First-principles data

In$_{2}$GaAlO$_{6}$ (Cm) was studied in revTPSS, where its calculated smallest direct gap equals 1.925 eV.
Ti$_{2}$MoPtSi$_{4}$ (Pm) was studied in PET-MAD-S 1.6 (machine-learned potential), where its shear modulus (Hill average) equals 55.14 GPa, its Young's modulus (Hill average) equals 147.8 GPa, its Poisson's ratio (Hill average) equals 0.340, its longitudinal speed of sound in a polycrystal equals 5.722 km/s, its transverse speed of sound in a polycrystal equals 2.815 km/s and its elastic Debye temperature equals 382.5 K.
Zn$_{3}$GeO$_{4}$ (R3m) (under biaxial strain of +1.5% in the (0001) plane) was studied in HSE03, where its calculated band gap equals 0.99 eV.
Within DFT-PBE, 10H-ZnS (under biaxial strain of +3% in the (10$\bar{1}$0) plane) is found to have a volume of 20.9 Å³/atom. In experiments on unstrained ZnS (10-layer polytype, P63mc), the volume is 19.76 Å³/atom (diffraction).
NbS2Cl2 (C2/m) (-3.6% uniaxial strain along [001], other dimensions held) was studied in GW (G0W0 from PBEsol), where its calculated smallest direct gap equals 2.354 eV.
Within optB86b-vdW, Al$_{4}$PN$_{3}$ (P$\bar{4}$3m) is found to have a volume of 12.7 Å³/atom.
Within DFT-PBE, BaSrTi2O6 (P4/mmm) is found to have a volume of 12.7 Å³/atom.
Ga$_{2}$Al$_{4}$PAs$_{5}$ (Cm) was studied in DFT-PBEsol, where its energy of formation equals -0.40 eV/atom.
BaSc2SnO6 (P4/mmm) was studied in PET-OMat-S (machine-learned potential) (remark: without LO-TO splitting), where its top optical phonon equals 659 cm-1.
Within DFT-PBEsol, a sheet of CrOBr is found to have a mean distance to the nearest neighbour of 2.126 Å, a height between the outermost atoms of 5.316 Å, a lattice constant a of 3.254 Å, a lattice constant b of 3.831 Å and a mean distance from the Cr site to its 4 nearest neighbours of 1.999 Å.
BiFeO$_{3}$ (R3m) (at a pressure of 12 GPa) was studied in DFT-PBEsol, where its lattice constant a equals 5.292 Å, its lattice constant c equals 6.606 Å, its density equals 9.725 g/cm³, its mean distance to the nearest neighbour equals 1.958 Å, its shortest distance from O to its first shell of neighbours equals 1.868 Å and its longest distance from O to its first shell of neighbours equals 1.904 Å. Experimentally, BiFeO3 (R3c) at ambient pressure has a density of 8.38 g/cm³ (bulk).
A nanosheet of ZrSeTe was studied in LDA (VWN), where its density of states within about 0.2 eV of the Fermi level equals 0.230 states/eV per atom.
Ca$_{2}$InCoO$_{5}$ (Cc) was studied in PBE+U, where its energy of formation equals -2.36 eV/atom.
Within DFT-PBE, Bi$_{2}$RuFeO$_{6}$ (R3) (uniaxial [0001] strain of +3%) is found to have a mean transverse strain of -0.678 %.
β-CsPbI$_{3}$ (under biaxial strain of -4.5% in the (001) plane) was studied in DFT-PBEsol, where its lattice constant a equals 8.204 Å, its lattice constant c equals 6.498 Å, its density equals 5.473 g/cm³, its mean distance to the nearest neighbour equals 3.241 Å, its shortest distance from Pb to its first shell of neighbours equals 3.058 Å and its longest distance from Pb to its first shell of neighbours equals 3.249 Å. Experimentally, unstrained CsPbI3 (β, tetragonal perovskite, P4/mbm) has a = 8.827, c = 6.299 Å (high-temperature phase).
A nanosheet of MnAlP$_{2}$S$_{6}$ was studied in DFT-PBEsol, where its work function equals 4.05 eV.
Within GFN1-xTB (tight binding), a sheet of PtZrSSe3 (-1.5% biaxial strain in its plane) is found to have an energy relative to the unstrained cell of 3.024 meV/atom and a mean in-plane stress, positive in tension of -0.870 N/m.
Within DFT-PBE, Ca$_{3}$TaO$_{4}$ (Pm$\bar{3}$m) is found to have a calculated band gap of 0.00 eV.
Within DFT-PBEsol, BaAl$_{2}$HfO$_{6}$ (R32) is found to have a mean electron mass of 0.52 m_e.
Ga$_{4}$Te$_{2}$SeS (P3m1) was studied in PBE+D3(BJ) (remark: doubtful: the gap is so narrow that the bands may be inverted), where its mean electron mass equals 0.10 m_e.
Within MACE-MPA-0+D3(BJ) (machine-learned potential), TiSiO4 (C2) (remark: without LO-TO splitting) is found to have a top optical phonon of 1068 cm-1.
Within PBEsol+D3(BJ), Zn$_{2}$PCl (P3m1) (under biaxial strain of -0.75% in the (0001) plane) is found to have a volume of 20.4 Å³/atom.
Fe$_{2}$Co (Fmmm) (under biaxial strain of -0.75% in the (010) plane) was studied in DFT-PBEsol, where its lattice constant a equals 2.768 Å, its lattice constant b equals 3.989 Å, its lattice constant c equals 11.78 Å, its density equals 8.710 g/cm³, its mean distance to the nearest neighbour equals 2.396 Å and its shortest distance from Co to its first shell of neighbours equals 2.396 Å.
Within DFT (LDA), YGa$_{2}$N$_{3}$ (P$\bar{3}$m1) (remark: doubtful) is found to have a hole mass (harmonic mean over directions) of 0.702 m_e.